Calculated properties

titanium nitride (TiN) by PBE → cell volume per atom 9.6 Å^3/atom [experiment: volume = 9.49 Å³/atom (diffraction)]
Al-Cu compound AlCu (P4/nmm) by EAM (force field) (remark: doubtful: it relaxed to a cell whose proportions differ from the given one's by over 8%) → cell volume per atom 14.5 Å^3/atom [experiment: AlCu (C2/m): volume = 14.03 Å³/atom (diffraction)]
GeSiC₂ (R3m) by LDA → cell volume per atom 14.3 Å^3/atom
L12 ScIn₃ by r2SCAN → cell volume per atom 22.5 Å^3/atom [experiment: volume = 22.18 Å³/atom (diffraction)]
GeSn₄ (R3̄m), -1.2% uniaxial strain along [010] by PBEsol → cell volume per atom 32.3 Å^3/atom
Hf2CN (R-3m) by PET-MAD-S 1.6 (machine-learned potential) → cell volume per atom 12.1 Å^3/atom
SnSiO₄ (P2₁/c), at 7.5 GPa by PET-OMAD-S+D3(BJ) (machine-learned potential) → cell volume per atom 9.4 Å^3/atom
stannite Cu₂MnSnS₄, +1.5% uniaxial strain along [100] by PBE → cell volume per atom 20.8 Å^3/atom
β-tin Si (I4₁/amd), +1.5% uniaxial strain along [110] by MACE-MPA-0 (machine-learned potential) → cell volume per atom 15.3 Å^3/atom [experiment: unstrained Si (Fd-3m): volume = 20.02 Å³/atom (300 K, diffraction)]
Tl₃AsSe₂S (Cm), at 4 GPa by PBEsol → cell volume per atom 24.2 Å^3/atom
ScVAs2 (R-3m), -1.6% biaxial strain in the (0001) plane by PET-OMat-S (machine-learned potential) → cell volume per atom 17.9 Å^3/atom
Ba3C (P63/mcm), +1% biaxial strain in the (0001) plane by RPBE → cell volume per atom 46.3 Å^3/atom
calcium manganese oxide (Ca₃MnO₄) (Pm3̄m) by PBEsol → cell volume per atom 12.8 Å^3/atom
double perovskite Ba₂CaIrO₆ by MACE-MPA-0 (machine-learned potential) (remark: not the ground state) → cell volume per atom 15.1 Å^3/atom [experiment: volume = 14.63 Å³/atom (298 K, diffraction)]
4H-SiC (P6₃mc), at 10 GPa by PBEsol+D3(BJ) → cell volume per atom 9.8 Å^3/atom [experiment: SiC (51-layer polytype, R3m) at ambient pressure: volume = 10.34 Å³/atom (diffraction)]
MgTiO3 (C2/m) by SevenNet-0 (machine-learned potential) → cell volume per atom 11.9 Å^3/atom [experiment: MgTiO3 (R-3): volume = 10.25 Å³/atom (diffraction)]